First-principles data

Q: What does PET-OMat-S (machine-learned potential) give for NbW$_2$CN$_2$ (P3m1) (remark: without LO-TO splitting)?
A: The highest phonon wavenumber at q = 0 (without LO–TO splitting) is 718 cm-1.

Q: What does PBE+D3 give for GePb5C5Sn (Cm) (+2% biaxial strain in the (001) plane)?
A: The strain-induced change in total energy is 8.755 meV per atom and the mean in-plane stress σ$_∥$ (positive = tensile) is 3.157 GPa.

Q: What does DFT (LDA) give for NbSSe (P3m1) (remark: doubtful)?
A: The density of electronic states g(E) within roughly 0.4 eV on either side of the Fermi level is 0.692 states/eV per atom.

Task: estimate the WC result for Ga$_3$Al$_3$N$_3$As$_2$P (P31m) (-3.6% biaxial strain in (0001), no Poisson relaxation).
Answer: theoretical E$_g$ 0.00 eV

Task: estimate the PBE+D3(BJ) result for Hf$_3$S$_4$Se$_2$ (P$\bar{3}$m1) (P$\bar{3}$m1 ordering, 33% unlike pairs).
Answer: E$_f$ -1.58 eV/atom

When unstrained SiC (R3m) is measured, the volume is 10.35 Å³/atom (diffraction).
Q: What does DFT-r2SCAN give for 4H-SiC (+2.4% (0001) biaxial strain)?
A: The mean atomic volume is 10.8 Å3/atom.

Task: estimate the DFT-PBE result for SrNi2C2 (Fddd).
Answer: a-axis lattice constant 5.890 Å, b 9.165 Å and lattice constant c 9.195 Å

Q: What does DFT-r2SCAN give for Pt$_3$Cd$_3$SnSb (Pmm2)?
A: The density of electronic states g(E) within roughly 0.2 eV on either side of the Fermi level is 0.289 states/eV per atom.

Measurements on Fe0.5Ni0.5 (alloy, Fm-3m) find an ordered moment of 2.54 μB (single crystal, for Fe, 300 K, disordered, neutron scattering).
Task: estimate the DFT (LDA) result for NiFe (R$\bar{3}$m).
Answer: density of electronic states g(E) within roughly 0.2 eV on either side of the Fermi level 1.464 states/eV per atom, average band velocity magnitude at E$_F$ 2.374 10⁵ m/s, spin polarisation in the vicinity of the Fermi level -9.39 % and maximum site-projected spin moment 2.037 Bohr magnetons

Task: estimate the DFT-r2SCAN result for AgCuBr$_2$ (P3m1).
Answer: E$_f$ -0.46 eV/atom

Q: What does DFT-r2SCAN give for RbHgH$_3$ (Pm$\bar{3}$m)?
A: The density of electronic states g(E) within roughly 0.2 eV on either side of the Fermi level is 0.125 states/eV per atom.

Q: What does r2SCAN+D3(BJ) give for Hg$_3$Bi$_2$S$_2$Cl$_8$ (C2/m) (-2% (001) biaxial strain)?
A: The strain-induced change in total energy is 3.888 meV per atom and the mean in-plane stress σ$_∥$ (positive = tensile) is -1.101 GPa.